| compound | symmetry | case | theory | remark | result | measured |
|---|---|---|---|---|---|---|
| W₂MoO₉ | Cmmm | - | PBEsol | - | calculated smallest direct gap 0.997 eV | - |
| Cd3Mg3SSe5 | P3m1 | - | PBE | - | energy of formation -0.95 eV per atom | - |
| Cs₄PdNiSb₄ | C2/m | - | PBEsol | - | volume 37.0 Å³ per atom | - |
| ZrFe6Ge6 | P6/mmm | no spin | PBE | - | lattice constant a 5.059 Å; lattice constant c 7.828 Å; density 8.252 g/cm³; mean distance to the nearest neighbour 2.461 Å | ZrFe6Ge6 (P6/mmm): a = 5.065, c = 8.057 Å (powder X-ray diffraction) |
| Pr2V2O7 | Fd-3m | - | PET-OMat-S (machine-learned potential) | - | lowest optical phonon at the zone centre (negative if imaginary) -197.2 cm⁻¹ | - |
| HfNbO₄ | P4̄m2 | - | MACE-MPA-0 (machine-learned potential) | - | lowest optical phonon at the zone centre (negative if imaginary) 60.43 cm⁻¹ | - |
| MgCo₂O₃ | P3m1 | - | PBEsol | - | energy of formation -1.26 eV per atom | - |
| Ge₂SbGaTe₅ | P3m1 | (0001)-plane biaxial strain: -1.5%, cell clamped out of plane | vdW-DF-cx | - | density of states within about 0.2 eV of the Fermi level 0.302 states/eV per atom | - |
| Se | Pbam | - | PBE+D3(BJ) | - | density of states within about 0.2 eV of the Fermi level 0.471 states/eV per atom; mean Fermi velocity 10.27 10⁵ m/s; energy relative to the P3221 structure 98.91 meV/atom | - |
| PtPdTe₂Se₂ | Pm | -1.2% axial strain in the [010] direction | PBEsol | - | density of states within about 0.2 eV of the Fermi level 0.427 states/eV per atom; energy relative to the unstrained cell 0.982 meV/atom; uniaxial stress, positive in tension -1.234 GPa | - |
| SiGe₇ | P3m1 | -4.5% axial strain in the [0001] direction | PET-OMAD-S (machine-learned potential) | without LO-TO splitting | top optical phonon 401 cm⁻¹ | - |
| LaBiAl2O6 | P4/mmm | - | SevenNet-l3i5 (machine-learned potential) | - | lowest optical phonon at the zone centre (negative if imaginary) -128.8 cm⁻¹ | - |
| NbTaB₂ | P4/mmm | - | PET-MAD-S 1.6 (machine-learned potential) | - | elastic constant C44 113.1 GPa; Poisson's ratio (Hill average) 0.248; longitudinal speed of sound in a polycrystal 6.602 km/s; transverse speed of sound in a polycrystal 3.821 km/s; elastic Debye temperature 547.1 K | - |
| Rb₂AgYCl₆ | Fm3̄m | - | r2SCAN | - | density 3.216 g/cm³; mean distance to the nearest neighbour 2.852 Å; lattice constant a 10.62 Å; mean distance from the Y site to its 6 nearest neighbours 2.616 Å | - |
| Zr₅C₂N₃ | R3̄m | (0001) plane strained biaxially by +2.4% | SevenNet-l3i5 (machine-learned potential) | - | volume 13.0 Å³ per atom | - |
| MgSnS₂ | P4/mmm | - | PBEsol | - | energy of formation -0.95 eV per atom | - |